cryolite-type Na₃VF₆, mercury-for-sodium substitution (Hg_Na) (7-fold site), 8.33% Hg substitution | r2SCAN+D3(BJ) | computed width of the largest electronic gap close to EF 0.921 eV | computed ε(lowest unoccupied) − ε(highest occupied) 0.000 eV
W₃MoS₂Te₆ [Pmm2, no. 25], neutral sulfur monovacancy (V_S), calculated in a cell of 24 atoms | hybrid DFT (HSE06) | computed width of the largest electronic gap close to EF 0.234 eV | computed ε(lowest unoccupied) − ε(highest occupied) 0.234 eV
KNaSn2Cl6 [R3] | hybrid DFT (HSE06) | computed width of the largest electronic gap close to EF 3.343 eV | computed ε(lowest unoccupied) − ε(highest occupied) 3.343 eV
Pb₃CdSn₂Se₆ [P1, no. 1], lithium-for-lead substitution (Li_Pb) (site 1 of 3), 1/6 substitution | hybrid DFT (HSE06) | computed width of the largest electronic gap close to EF 0.651 eV | computed ε(lowest unoccupied) − ε(highest occupied) 0.000 eV
LiMnO₂ [Fddd, no. 70], zinc-for-lithium substitution (Zn_Li), 1/8 substitution | DFT (r2SCAN) (remark: doubtful) | computed width of the largest electronic gap close to EF 0.423 eV
Sc₂InAlN₄ [Cmmm, no. 65], zinc-for-aluminum substitution (Zn_Al), 1/6 substitution | hybrid DFT (HSE06) | computed width of the largest electronic gap close to EF 1.995 eV | computed ε(lowest unoccupied) − ε(highest occupied) 0.000 eV
Ba₂SrSeO₆ [Fm3̄m, no. 225], bromine-for-oxygen substitution (Br_O), 1/24 substitution | DD-RSH-CAM (remark: doubtful) | computed width of the largest electronic gap close to EF 2.857 eV
Rb₂MgCdF₆ [P4/mmm, no. 123] | DD-r2SCANH | computed width of the largest electronic gap close to EF 10.06 eV | computed ε(lowest unoccupied) − ε(highest occupied) 10.06 eV
Zr₃Pd₄Sb₄ [I4̄2m, no. 121], neutral native antimony interstitial (Sbᵢ), calculated in a cell of 33 atoms | hybrid DFT (HSE06) | computed width of the largest electronic gap close to EF 0.691 eV | computed ε(lowest unoccupied) − ε(highest occupied) 0.000 eV
RbTlClBr [P4/mmm, no. 123], neutral thallium monovacancy (V_Tl), calculated in a cell of 32 atoms | vdW-DF | computed width of the largest electronic gap close to EF 3.160 eV | computed ε(lowest unoccupied) − ε(highest occupied) 0.000 eV
Cd5ZnSe5Te [Pmm2] | HISS | computed width of the largest electronic gap close to EF 1.683 eV | computed ε(lowest unoccupied) − ε(highest occupied) 1.683 eV
α-cristobalite GeO2 [P41212], Br substituting for O, 1 in 16 | DFT (PBEsol) | computed width of the largest electronic gap close to EF 1.976 eV | computed ε(lowest unoccupied) − ε(highest occupied) 0.281 eV; vs measured: undoped GeO2 (rutile, P42/mnm): band gap = 4.68 eV (10 K, optical absorption)